Simulation summary

DFT-r2SCAN run on CaSb (P6_3/mmc, #194), +3% biaxial strain parallel to (0001) (remark: doubtful: the k-mesh, or the interpolation on it, may be too coarse) finished: volume = 33.9 Å³/atom
MACE-MPA-0+D3(BJ) (machine-learned potential) run on CdHg3MgTe5 (R3m) finished: shear modulus (Hill average) = 12.26 GPa, Young's modulus (Hill average) = 33.22 GPa, elastic constant C11 = 60.23 GPa, elastic constant C12 = 30.68 GPa, elastic constant C13 = 24.90 GPa, elastic constant C33 = 61.70 GPa
DFT-r2SCAN run on BaTi2O5 (C2/m, #12), P = 12 GPa finished: volume = 11.8 Å³/atom [expt.: BaTi2O5 (C2/m) at ambient pressure: volume 12.68 Å³/atom (diffraction)]
DFT-PBEsol run on Nb3Co2Rh (Cm, #8), P = 3 GPa finished: density of states within about 0.4 eV of the Fermi level = 1.058 states/eV per atom
DFT-r2SCAN run on BaPdRhGe2 (F222, #22), ordered, space group F222 finished: formation energy = -0.74 eV/atom
DFT (LDA) run on MoTaS2Se2 (P-6m2, #187), +1.6% biaxial strain parallel to (0001) finished: calculated band gap = 0.00 eV
DFT-PBEsol run on TaPd6Sb (P4/mmm, #123) finished: volume = 15.5 Å³/atom
r2SCAN+D3(BJ) run on C6H6O7 (P2_12_12_1, #19), P = 1.5 GPa (remark: doubtful) finished: hole mass (harmonic mean over directions) = 7.857 m_e